{"formula": "cubic double perovskite Ba₂ScTaO₆", "xc": "r²SCAN", "average volume per atom [Å³ per atom]": 14}
{"formula": "Ca3Fe2Zr2SiO12", "sg": "I41/acd", "xc": "r²SCAN", "average volume per atom [Å³ per atom]": 13}
{"formula": "Zn₃MnS₄", "sg": "#121", "xc": "r2SCAN+rVV10", "average volume per atom [Å³ per atom]": 20}
{"formula": "Sr4Cu3Mn2O4Se4", "sg": "Ibam", "xc": "r²SCAN", "average volume per atom [Å³ per atom]": 17}
{"formula": "In₃PS₃", "sg": "#36", "xc": "r²SCAN", "average volume per atom [Å³ per atom]": 27}
{"formula": "InGaS3", "sg": "Cmc21", "xc": "HSE06+D3", "average volume per atom [Å³ per atom]": 22}
{"formula": "Ba3Ru2TaO9", "sg": "P63/mmc", "xc": "r²SCAN", "average volume per atom [Å³ per atom]": 14}
{"formula": "ordered CdSe₀.₂₅S₀.₇₅", "sg": "#31", "xc": "r2SCAN+rVV10", "average volume per atom [Å³ per atom]": 26}
{"formula": "SrPd5", "sg": "P6/mmm", "xc": "vdW-DF-cx", "average volume per atom [Å³ per atom]": 18, "lab value": "volume 18.66 Å³/atom (diffraction)"}
{"formula": "Ca₂Pd₃Al", "sg": "#166", "xc": "r²SCAN", "average volume per atom [Å³ per atom]": 19}
{"formula": "ordered Hf₀.₅Zr₀.₅TiP", "sg": "#26", "xc": "r²SCAN", "average volume per atom [Å³ per atom]": 16}
{"formula": "Rb₂HfO₃", "sg": "#62", "xc": "r²SCAN", "average volume per atom [Å³ per atom]": 19}
{"formula": "CsAlCl₄ (cesium tetrachloroaluminate)", "sg": "#62", "xc": "r2SCAN+rVV10", "average volume per atom [Å³ per atom]": 31, "lab value": "volume 32.35 Å³/atom (diffraction)"}
{"formula": "Y₂Ge₅", "sg": "#59", "xc": "PBEsol", "average volume per atom [Å³ per atom]": 20}
{"formula": "Ti₃Co₂Ga₃", "sg": "#189", "xc": "r²SCAN", "average volume per atom [Å³ per atom]": 14}
{"formula": "Y6ScS8", "sg": "Fm-3m", "xc": "r2SCAN+rVV10", "average volume per atom [Å³ per atom]": 22}
{"formula": "Cd4BeTe5", "sg": "I-4", "xc": "r2SCAN+rVV10", "average volume per atom [Å³ per atom]": 32}
{"formula": "Nd₂Rh₃Al₉", "sg": "#63", "xc": "r²SCAN", "average volume per atom [Å³ per atom]": 17}
{"formula": "Zr₆FeGa₂", "sg": "#189", "xc": "r²SCAN", "average volume per atom [Å³ per atom]": 20}
{"formula": "Heusler Co₂NbAl", "xc": "r²SCAN", "average volume per atom [Å³ per atom]": 13}
{"formula": "BiAsTe₃", "sg": "#160", "xc": "optB86b-vdW", "average volume per atom [Å³ per atom]": 31}
{"formula": "CaMg₂NiGe₃", "sg": "#12", "xc": "r²SCAN", "average volume per atom [Å³ per atom]": 19}
{"formula": "NdCo₂In", "sg": "#51", "xc": "r²SCAN", "average volume per atom [Å³ per atom]": 19}
{"formula": "Lu₂WO₆", "sg": "#13", "xc": "HSE06", "average volume per atom [Å³ per atom]": 12, "lab value": "volume 11.96 Å³/atom (300 K, diffraction)"}